Computed values

crystal	symmetry	case	theory	result	experiment
La2O2(CO3)	Cm	-	r²SCAN+rVV10	ΔH_f -3.04 eV per atom	-
Fe4 S8 Y3	C2	-	r²SCAN	total magnetic moment per atom 0.00 μB per atom	-
Ir3 Pa3 Sb4	I-43d	-	r²SCAN+rVV10	total magnetic moment per atom 0.00 μB per atom	-
Be16 Sc6 Si7	P-6	-	a learned potential, which relaxed it where DFT didn't	relaxed volume (MLIP only) 12.57 A^3/atom; formation energy (MLIP relaxation, no DFT) -0.337 eV per atom; distance to the convex hull for the structure optimised solely with a machine-learnt potential 51 meV atom⁻¹	-
TiCoH6	F-43m	-	PBE	density ρ 3.56 g cm⁻³; E_coh per atom 3.09 eV per atom; N(E_F) 0.28 per eV per atom	-
LuZrCN	P4/mmm	-	r²SCAN	incompressibility 207 GPa	-
Ag2 Ba1 S4 Sn1	I-42m	-	r²SCAN	atomic volume 25.1 A^3/atom	Ag2 Ba1 S4 Sn1 (I222): volume 24.78 Å³/atom (diffraction)
beta-copper(I) bromide	P63mc	-	r²SCAN+rVV10	density ρ 5.37 g cm⁻³; E_coh per atom 3.11 eV per atom	CuBr (F-43m): cohesive energy 2.9 eV per atom; CuBr (sphalerite, F-43m): density 5.06 g/cm³
Ni3 Pt2 Th1	Amm2	species: Sn	r²SCAN	energy given off on taking up solid Sn 0.5 eV per Sn atom; first-step mass gain due to Sn uptake 29.7 %	-
Co1 F8 Mn1	Imm2	element: Li	r²SCAN+U	average Li intercalation voltage 6.87 V; Li insertion capacity 98 mAh/g	-
silver selenide	P21/c	-	r²SCAN	calculated band gap E_g 0.00 eV	Ag2Se (P212121): band gap 0.08 eV (293 K)
CaAl2Ge2	P-3m1	-	r²SCAN	total magnetic moment per atom 0.00 μB per atom	-